Task: estimate the PET-OMat-S (machine-learned potential) result for Ba2H3Br in P-3m1.
Answer: volume 22 Å³/atom
Measurements on it find a volume of 21.56 Å³/atom (diffraction).

Q: What does HSE06+D3(BJ) give for Ti₃S₃Se₂Te in R3, #146 (+2.4% uniaxial strain along [0001])?
A: The volume is 20 Å³/atom.

Q: What does mBEEF give for GaNbZr in I4/mmm, #139?
A: The volume is 19 Å³/atom.

Task: estimate the r2SCAN+D3(BJ) result for alpha-V2O5 in Pmmn.
Answer: volume 12 Å³/atom
In the lab, it shows a volume of 12.91 Å³/atom (diffraction).

Task: estimate the SG4 result for Y2CuAl3 in P3m1.
Answer: volume 20 Å³/atom

Q: What does r2SCAN+D3(BJ) give for SnAg₅ in P6̄2m, #189 (+1% biaxial strain in the (0001) plane)?
A: The volume is 18 Å³/atom.

Task: estimate the Stillinger-Weber (force field) result for 4H-ZnS (-1.2% uniaxial strain along [11-20]).
Answer: volume 20 Å³/atom
When unstrained ZnS (4-layer polytype, P63mc) is measured, the volume is 19.81 Å³/atom (diffraction).

Q: What does DFT (PBEsol) give for Pd₃Mg₂As in R3̄m, #166?
A: The volume is 16 Å³/atom.

Task: estimate the r2SCAN+D3(BJ) result for Ca₂PF in Pmmn, #59 (+3% biaxial strain in the (001) plane).
Answer: volume 21 Å³/atom

Task: estimate the EAM (force field) result for TiW₂Ta in Pm, #6.
Answer: volume 17 Å³/atom

Task: estimate the MACE-MPA-0 (machine-learned potential) result for Al₂RhV₅ in P4̄m2, #115.
Answer: volume 14 Å³/atom

Task: estimate the PET-OMat-S (machine-learned potential) result for InCu₂TlCl₆ in R3̄, #148.
Answer: volume 29 Å³/atom